Ta₆O in C2/m, #12, ε_biax = -1% in the (001) plane
functional: MACE-MPA-0 (machine-learned potential)
mean atomic volume: 17 Å³ per atom

ZrTi₂VC₄ in Pmmm, #47, ε_biax = -2.4% in the (001) plane
functional: GFN1-xTB (tight binding)
mean atomic volume: 10 Å³ per atom

BaSrFe4Se6 in Amm2, no spin
functional: DFT-PBEsol
mean atomic volume: 21 Å³ per atom

nickelous oxide (NiO) in P4/nmm, #129
functional: rev-vdW-DF2
mean atomic volume: 10 Å³ per atom
experimental value: NiO (Fm-3m): volume 9.08 Å³/atom (diffraction)

Ga₃AlN₄ in R3̄m, #166, ε_biax = +1.5% in the (0001) plane
functional: DFT-PBE
mean atomic volume: 10 Å³ per atom

Sn₅MgO₆ in P4mm, #99
functional: PET-OMAD-S+D3(BJ) (machine-learned potential)
mean atomic volume: 16 Å³ per atom

In2GaSb3 in P3m1, +3% biaxial strain in the (10-10) plane
functional: SevenNet-l3i5 (machine-learned potential)
mean atomic volume: 36 Å³ per atom

Si2GeSn in P3m1, at 4 GPa
functional: DFT (r2SCAN)
mean atomic volume: 23 Å³ per atom

InGaO3 in R3c, -3% biaxial strain in the (0001) plane
functional: DFT-PBEsol
mean atomic volume: 11 Å³ per atom
experimental value: unstrained InGaO3 (P63/mmc): volume 11.42 Å³/atom (diffraction)

PdFe₂Pt₄Ni₅ in Pmm2, #25
functional: DFT (LDA)
mean atomic volume: 12 Å³ per atom

SrAl₄ in I4/mmm, #139
functional: PW91
mean atomic volume: 23 Å³ per atom

La2HfCo16 in R3m
functional: DFT-PBE
mean atomic volume: 14 Å³ per atom

orthorhombic La₂TiO₅, ε_biax = -1% in the (010) plane
functional: DFT (r2SCAN)
mean atomic volume: 15 Å³ per atom
experimental value: unstrained La2TiO5 (Pnma): volume 15.46 Å³/atom (293 K, diffraction)

YMo₄N₅ in P4/mmm, #123, uniaxially strained by -3% along [001]
functional: DFT-PBEsol
mean atomic volume: 17 Å³ per atom

Li₂FeNiO₄ in I4̄m2, #119, ε_biax = -1.6% in the (110) plane
functional: DFT-PBEsol
mean atomic volume: 8 Å³ per atom

iridium triantimonide (IrSb₃) in Im3̄, #204, uniaxially strained by +0.8% along [111]
functional: DFT-PBEsol
mean atomic volume: 25 Å³ per atom
experimental value: unstrained IrSb3 (Im-3): volume 24.76 Å³/atom (diffraction)